We ran HSE06 on Ba₃Ga₂O₅Cl₂ in I4/mmm, tetragonal and found that its theoretical E_gap is 2.82 eV. We ran r2SCAN+U on MnGe2F6 in C2/c and found that its E_f is -2.46 eV/atom. We ran r2SCAN on ZrTiNbAs in I4̄, tetragonal and found that its density is 7.01 g/cm^3, its formation energy ΔE_cp relative to the most competing phases is 140 meV/atom, its cohesive energy per atom is 5.59 eV/atom and its DOS at E_F is 0.87 per eV per atom. When NaPr₂RuO₆ in P2₁/c, monoclinic is calculated with a study of an altermagnet's splitting in HSE06 (with r2SCAN's k-mesh correction) (remark: from a coarse k-mesh), the average altermagnetic splitting ⟨ΔE⟩ from HSE06 is 0.026 eV. We ran r2SCAN on SrMg2FeH8 in P-3m1 and found that its net magnetization is 0.00 μB/atom. When KSi₃AsSe₅ in Cm, monoclinic is calculated with r2SCAN, the E_f is -0.53 eV/atom. We ran constrained RPA (on PBEsol's bands without spin) on NiIBr in Pnma, orthorhombic and found that its Hubbard parameter U of the frontier d bands in the constrained random-phase approximation is 1.4 eV, its on-site exchange interaction J of the frontier d bands in the constrained random-phase approximation is 0.26 eV, its U/W (cRPA, frontier d bands) is 1.23 and its ratio of the intersite electron-transfer energy cost to the hopping-induced orbital broadening is 1.34. We ran r2SCAN+rVV10 on ZrPCl in Pmmn, orthorhombic and found that its E_f is -1.53 eV/atom. When FeBr3 in R-3 is calculated with r2SCAN+U+rVV10, the volume is 27.5 Å^3/atom. When SrHfF₆ in R3̄m, rhombohedral is calculated with r2SCAN+rVV10, the volume is 13.8 Å^3/atom. When SrHfF6 (P21/c) is measured, the volume is 15.94 Å³/atom (293 K, diffraction). When BiBO₃ in P6₃22, hexagonal is calculated with HSE06+D3, the E_f is -1.87 eV/atom. When CsSr(N₃)₃ in C2/c, monoclinic is calculated with r2SCAN, the E_f is -0.22 eV/atom.